Computed values

Compound; Space group; Case; measured; Functional; Remark; Result
GaInSb2; P3m1, No. 156; +3% [11-20]/[1-100] shear strain; -; PET-MAD-S 1.6 (machine-learned potential); without LO-TO splitting; highest zone-center phonon frequency 205 cm⁻¹
1T-Te2Ti; -; -; -; LDA (VWN); -; "density of states within about 0.2 eV of the Fermi level 0.488 states/eV per atom; mean Fermi velocity 4.536 10⁵ m/s"
Al2O4Zn spinel; Fd-3m, No. 227; -; -; r²SCAN+D3(BJ); -; mean electron effective mass 0.37 electron masses
Al2GaInO6; Cm, No. 8; +1.5% isotropic strain within the (010) plane; -; PBEsol; -; volume 11 Å³ per atom
Al2SeS; R3m; -; -; PBE+D3(BJ); -; mean electron effective mass 0.47 electron masses
CdMn3Te4; P-3m1, No. 164; -; -; MACE-MPA-0 (machine-learned potential); without LO-TO splitting; highest zone-center phonon frequency 153 cm⁻¹
Al2BInSb4; P3m1, No. 156; -; -; r2SCAN; -; calculated band gap 0.0 eV
GaS; -; freestanding sheet, biaxial strain ε∥ = +2.4%; -; HSEsol; -; calculated smallest direct gap 2.778 eV
klockmannite CuSe; P63/mmc, No. 194; external pressure of 5 GPa; -; PBEsol; -; density of states within about 0.4 eV of the Fermi level 0.305 states/eV per atom
MoS2Se2W; P-6m2, No. 187; +1.5% isotropic strain within the (0001) plane; MoS2Se2W (alloy, P63/mmc): optical gap = 1.74 eV (nanostructure, UV-Vis absorbance); optB88-vdW; -; calculated band gap 0.3 eV
As5Nb3Ta2; C2/m, No. 12; -; -; PBEsol; -; formation energy -0.3 eV per atom
ZrSn3S6Se2; Cm; -; -; MACE-MPA-0 (machine-learned potential); -; formation energy -0.6 eV per atom
Pb2WTeO8; I-4; on the lattice of Ba2WTeO8; -; r2SCAN; -; hole mass (harmonic mean over directions) 1.745 m_e
Ba2HgO4Zn; P4/mmm, No. 123; +2% isotropic strain within the (001) plane; -; MACE-MPA-0 (machine-learned potential); -; "energy relative to the unstrained cell 6.066 meV/atom; mean in-plane stress, positive in tension 2.414 GPa"
4H-GeC; P63mc; started as P63mc (form 2); -; GFN1-xTB (tight binding); -; volume 12 Å³ per atom
Hf2O8TiZr; I-42m, No. 121; +1% uniaxial deformation along [110]; -; r2SCAN; doubtful; mean electron effective mass 2.62 electron masses